SnPt2SSe5 [Cm] by rev-vdW-DF2 → cell volume per atom 22.2 Å³/atom
Pd4Ag5 [Immm], (100) plane strained biaxially by +3% by r²SCAN → maximum first-shell bond length around silver 2.998 Å, perpendicular strain ε⊥ along the (100) normal -2.415 %
In4NAs3 [P3m1], +1% [0001] uniaxial strain by HSE06 → cell volume per atom 25.1 Å³/atom
La2Hf2O5Se2 [I4/mmm], (001) plane strained biaxially by -0.75% by r²SCAN → cell volume per atom 18.3 Å³/atom
D022 niobium trialuminide by LDA → density of states N(E) averaged over approximately EF ± 0.2 eV 0.160 states/eV per atom, mean carrier speed at the Fermi energy 2.914 10⁵ m/s
Ta2FeCu [P4/mmm] by PBEsol → lowest zone-center optical phonon frequency (negative if imaginary) 94.58 cm^-1
C7H8N2O2 [P-1] by vdW-DF2 → calculated Eg^dir 2.648 eV
W3S2Se4 [P3m1] by r²SCAN → calculated band gap Eg 0.71 eV
Ga3Al3Sb2PAs3 [Cm], +3% uniaxial strain along [100], other dimensions held by r²SCAN → directionally averaged hole effective mass (harmonic mean) 0.186 m_0, strain energy 8.625 meV atom⁻¹, σ (uniaxial, tension positive) 3.777 GPa
NiPt5 [P4/mmm] by EAM (force field) → cell volume per atom 14.3 Å³/atom
Cd2MgSSe2 [P-3m1] by HSE06 → calculated Eg^dir 2.029 eV, median photon energy hν for optical transitions 5.679 eV
Mg3Sn2Se2Te3 [C2/m] by r²SCAN (remark: doubtful: it includes the strain energy of another functional's geometry) → E_f -0.78 eV/atom
beta-GaSe [P63/mmc], -2% uniaxial strain along [11-20] by GLLB-SC → calculated Eg^dir 2.105 eV [expt.: unstrained GaSe (P63/mmc): smallest direct gap 1.97 eV (powder, diffuse reflectance)]
UIr2 [Fd-3m] by r²SCAN → net magnetization 0.69 μ_B/atom
Ti3NbC3 [Cmcm] by BLYP → density of states N(E) averaged over approximately EF ± 0.4 eV 0.405 states/eV per atom
NiO (nickel monoxide) [Fm-3m] by LDA (VWN) (remark: doubtful) → density of states N(E) averaged over approximately EF ± 0.4 eV 1.091 states/eV per atom, maximum local spin moment 0.295 μB [expt.: ordered moment 1.8 μB (rock salt, for Ni, approximate)]
Mg3Pt2In2 [R-3m] by PBEsol → cell volume per atom 18.9 Å³/atom
PtNi4Al5 [P4/m] by SevenNet-l3i5 (machine-learned potential) → GH 32.21 GPa, VRH-averaged elastic modulus E 90.57 GPa, C11 211.8 GPa, C12 117.6 GPa, C13 153.7 GPa, C33 171.2 GPa [expt.: PtNi4Al5 (alloy, Pm-3m): Young's modulus 184 GPa (scanning acoustic microscopy and depth-sensing indentation)]
SrB2O3F2 [P31m] by SCAN+rVV10 → conduction-band effective mass 0.50 m_0
Ag3HfBr7 [Cm] by PBEsol → cell volume per atom 32.3 Å³/atom
HfZr3Pt4Pd8 [I4/mmm] by HSE06 → density of states N(E) averaged over approximately EF ± 0.4 eV 0.326 states/eV per atom
Ru2Ir9Co [P4/mmm], +1% biaxial strain in the (100) plane, other dimensions held by optPBE-vdW (remark: doubtful) → maximum local spin moment 0.682 μB
Ge2ZrTiO6 [Pm] by MACE-MPA-0 (machine-learned potential) → bulk modulus K 90 GPa
Zr3Rh2Pt [P4/mmm] by PBEsol (remark: without LO-TO splitting) → highest Γ-point phonon frequency 192 cm^-1
La2FeHgO6 [R3], R3 ordering, 43% unlike pairs by SOGGA11 (remark: doubtful: it includes the strain energy of another functional's geometry) → energy relative to the R-3 ordering with 57% unlike pairs 34.35 meV atom⁻¹
C2Cl4N3P [Cmcm] by rev-vdW-DF2 → calculated band gap Eg 3.54 eV
LaPt4In [Cmmm] by r²SCAN → cell volume per atom 19.6 Å³/atom
Fe3ZnCd2 [P4/mmm] by r2SCAN+SOC → net magnetization 1.33 μ_B/atom
Zr3ZnP [Cmcm], same cell size and shape as Zr3SiP by optB86b-vdW → calculated band gap Eg 0.00 eV
Ba3SrFe2O6 [C2] by r²SCAN → net magnetization 0.50 μ_B/atom
B19 TiPt [Pmma] by PBEsol → cell volume per atom 15.1 Å³/atom [expt.: TiPt (Pm-3m): volume 16.26 Å³/atom (diffraction)]
Ag3InSn2 [P6/mmm] by r²SCAN → density of states N(E) averaged over approximately EF ± 0.2 eV 0.336 states/eV per atom, GH 15.46 GPa, VRH-averaged elastic modulus E 42.90 GPa, C11 95.80 GPa, C12 54.06 GPa, C13 47.72 GPa